r²SCAN run on AlLaO3 in P-1, triclinic finished: ρ = 4.95 g/cc, E_coh = 6.69 eV per atom; vs expt.: AlLaO3 (rhombohedral perovskite, R-3c): density 6.51 g/cm³
r²SCAN run on Mn2Pt in Cmmm, orthorhombic finished: bulk modulus B0 = 140 GPa
r²SCAN run on GaSi3 in P-3m1, trigonal finished: formation energy from the elements = 0.07 eV per atom
HSE06 run on O5V2 in Imm2, orthorhombic finished: calculated band gap = 2.40 eV; vs expt.: O5V2 (Pmmn): band gap 2.3 eV
r2SCAN+U run on Mg11Mn7Fe2GaRhSnGe7O40 in R3m (remark: the magnetic order is undecided) finished: net spin moment = 0.21 Bohr magnetons per atom
r2SCAN+rVV10 run on Ag5AlS4 in P2_1, monoclinic finished: calculated band gap = 0.93 eV
PBEsol run on H3Pr in C2/m, monoclinic finished: formation energy from the elements = -0.59 eV per atom
r2SCAN+rVV10 run on S5SnVY in Pbam, orthorhombic finished: net spin moment = 0.00 Bohr magnetons per atom
r2SCAN+U run on F12FeMn3V2 in Cmm2, orthorhombic finished: G = 30 GPa, Young's modulus = 83 GPa
r2SCAN+rVV10 run on CuTaF8 in Immm finished: V/N = 12.8 Å³ per atom
r²SCAN run on GaTa3N6 in Ia-3 finished: V/N = 11.4 Å³ per atom
r²SCAN run on Mn7Sn4Ti5 in P-43m, cubic finished: bulk modulus B0 = 92 GPa
r²SCAN run on Au2Cu3Ti in P6_3/mmc, hexagonal finished: formation energy from the elements = -0.08 eV per atom
r²SCAN run on CrPa2Si2 in C2/m, monoclinic finished: ρ = 9.74 g/cc, E_hull (compound itself excluded from the hull) = -24 meV per atom, E_coh = 5.55 eV per atom, total DOS at the Fermi energy = 0.96 per eV per atom
r²SCAN run on Cu2O3Ta in P2, monoclinic finished: ρ = 7.54 g/cc, E_hull (compound itself excluded from the hull) = 42 meV per atom, E_coh = 5.93 eV per atom, total DOS at the Fermi energy = 0.05 per eV per atom
r2SCAN+rVV10 run on SeTa in P-3m1, trigonal (remark: the magnetic order is undecided) finished: net spin moment = 0.04 Bohr magnetons per atom
PBEsol+DMFT at 600 K with a fixed double counting, paramagnetic run on B6Ni23 in Fm-3m, cubic, double counting: fixed, bands: pbesol, kelvin: 600 finished: calculated paramagnetic-phase band gap from dynamical mean-field theory = 0.0 eV, correlation-induced mass enhancement calculated with DMFT = 1.67, Sommerfeld constant per formula unit calculated within DMFT = 100.6 mJ/(mol K²), largest long-time local moment (z component, paramagnetic DMFT) = 0.38 μB, largest instantaneous local magnetic moment along one axis from DMFT = 1.06 μB
PBEsol+DMFT at 600 K with a fixed double counting run on C16MnTa15 in Im-3m, cubic, double counting: fixed, bands: pbesol, kelvin: 600 finished: DMFT magnetic-ion character of the band-edge states (lesser of the two edge values, 0 if there is no gap or a broad band defines it) = 0.00 %
r²SCAN run on AsSiTa in P4/nmm, tetragonal finished: V/N = 16.1 Å³ per atom; vs expt.: volume 16.03 Å³/atom (diffraction)
HSE06 run on GaO4V in P3_121, trigonal finished: net spin moment = 0.00 Bohr magnetons per atom
HSE06 run on NaAgF2 in R-3m finished: calculated band gap = 3.39 eV
r2SCAN+rVV10 run on chalcopyrite CdSnAs2 in I-42d, (102) surface finished: γ_surf = 0.70 J/m²
r²SCAN run on Ag12Au4Te7Se in R3 finished: V/N = 23.5 Å³ per atom
r²SCAN run on KMgIrH6 in P3m1 finished: ρ = 2.82 g/cc, E_hull (compound itself excluded from the hull) = 50 meV per atom, E_coh = 3.02 eV per atom